Computed values

In the lab, BiSeI (Pnma) shows a smallest direct gap of 1.39 eV (film, room-temperature photoluminescence peak).
Task: estimate the HSE06 hybrid DFT result for bismuth selenoiodide in Pnma (geometry: r2SCAN-rVV10) (remark: it relaxed far from the starting structure).
Answer: theoretical least direct gap 2.20 eV

Q: What does HSE06 hybrid DFT give for BSb in F-43m?
A: The formation energy is 0.3 eV/atom.